First-principles data

1. scandium titanium oxide (Sc$_{2}$TiO$_{5}$) [Cmcm]: DD-RSH-CAM calculated band gap 6.50 eV
2. B2 Na2 Se7 [C2/c]: DFT-HSE06 calculated band gap 2.48 eV
3. Cs2GeTe4 [P21/c]: HSEsol calculated band gap 1.94 eV
4. TlAlO2 [Fd-3m]: DFT-HSE06 calculated band gap 3.44 eV
5. zircon-type scandium orthovanadate: DFT-HSE06 calculated band gap 4.16 eV; vs experimental value: optical gap 3.49 eV (77 K, lowest band of the luminescence excitation spectrum)
6. copper magnesium indium selenide (CuMg$_{2}$InSe$_{4}$) [Cm]: DFT-r2SCAN calculated band gap 0.23 eV
7. strontium fluorosilicate (SrSiF$_{6}$) [R$\bar{3}$m]: DFT-HSE06 calculated band gap 10.20 eV
8. strontium nickel oxide (SrNi$_{4}$O$_{8}$) [R$\bar{3}$m]: DFT-HSE06 calculated band gap 1.71 eV